First-principles data

HSE06@PBE predicts that Ga2AlN3 in P3m1 (+0.75% biaxial strain in the (0001) plane) has a calculated Eg (direct) of 3.638 eV. Measurements on Ga2AlN3 (alloy, P63mc) find a band gap of 4.09 eV (film, photoluminescence peak).